Task: estimate the GGA-PBE result for GaP (gallium(III) phosphide) [No. 186] (on the lattice of GaAs).
Answer: bulk modulus 39 GPa
In the lab, unstrained GaP (zinc blende, F-43m) shows a bulk modulus of 87.5 GPa (single crystal, single-crystal XRD in diamond anvil cell).

Task: estimate the GGA-PBE result for Cs2CrCl4 (cesium tetrachlorochromate(II)) [No. 139] (+2% biaxial strain in the (001) plane, other dimensions held).
Answer: density of states at the Fermi level 0.127 states/eV per atom, spin polarisation near the Fermi level 100 %, largest spin moment on one atom 4.136 μB, energy relative to the unstrained cell 3.196 meV/atom and mean in-plane stress, positive in tension 0.783 GPa

Task: estimate the GGA-PBE result for intermetallic Ir11Ni [No. 187] (+2.4% uniaxial strain along [1-100]).
Answer: mean transverse strain -0.611 %

Q: What does PBE+D3(BJ) give for SnCdZn2O4 (tin cadmium zinc oxide) [No. 6] (remark: doubtful: it includes the strain energy of another functional's geometry)?
A: The energy of formation is -1.23 eV/atom.

Q: What does r²SCAN give for Hf2CrN3 (hafnium chromium nitride) [No. 12] (Immm order)?
A: The calculated band gap is 0.00 eV.

Task: estimate the r²SCAN result for low clinoenstatite magnesium metasilicate.
Answer: mean electron mass 0.44 m_e

Task: estimate the PBE+U result for Li2MnGaO4 (lithium manganese gallium oxide) [No. 5].
Answer: energy of formation -2.22 eV/atom

Q: What does GGA-PBEsol give for SnSi3C4 [P-43m] (-1% biaxial strain in the (111) plane)?
A: The mean electron mass is 0.59 m_e.